## BiCl3 [Pm-3m], +2% biaxial strain in the (001) plane
DFT-PBEsol results
V/N: 40 Å³ per atom
experiment: unstrained BiCl3 (Pna21): volume 27.58 Å³/atom (diffraction)

## CuPt-ordered Ga$_{0.5}$Al$_{0.5}$As
DFT-PBEsol results
remark: without LO-TO splitting
highest Γ-point phonon frequency: 358 cm⁻¹

## hexagonal close-packed Al, starting from hexagonal close packing
DFT-r2SCAN results
B$_0$: 89 GPa
experiment: Al (Fm-3m): bulk modulus 75.5 GPa (293 K, 99.99% purity)

## antifluorite Li$_2$O
MACE-MPA-0 (machine-learned potential) results
lowest zone-center optical phonon frequency (negative if imaginary): 347.7 cm⁻¹

## SiZrCrN$_3$ [P3m1, #156]
DFT-PBE results
ΔE$_f$: -0.7 eV/atom

## InB$_2$N$_2$As [Cm, #8], at the lattice parameters of InB$_2$N$_2$P
DFT-PBEsol results
mean nearest-neighbour distance: 1.576 Å
average As-site bond length (2 nearest neighbors): 1.945 Å

## Na2TaBiO6 [P4/mmm], +2% uniaxial strain along [100]
DFT-PBE results
lattice parameter c: 8.159 Å
mass per unit volume: 6.388 g/cm3
mean nearest-neighbour distance: 2.172 Å
shortest Bi–neighbor distance in the first coordination shell: 2.036 Å
longest center-to-vertex distance in the Bi coordination polyhedron: 2.130 Å
mean strain normal to the load axis: -0.200 %

## Sb$_2$STe$_2$, 2D sheet
DFT-PBEsol results
calculated E$_g$: 0.8 eV

## GaTaC$_2$ [P6$_3$mc, #186]
DFT-PBEsol results
remark: doubtful
hole effective mass (harmonic mean over directions): 4.044 mₑ

## HfZr3N4 [Cmmm]
DFT-PBE results
mean density of states in a window of roughly ±0.2 eV centred on E$_F$: 0.342 states/eV per atom

## ZnSiN2 [R3m]
DFT (LDA) results
ΔE$_f$: -1.0 eV/atom

## VHfSi$_2$ [P2$_1$/m, #11]
PET-MAD-S 1.6 (machine-learned potential) results
lowest zone-center optical phonon frequency (negative if imaginary): 131.3 cm⁻¹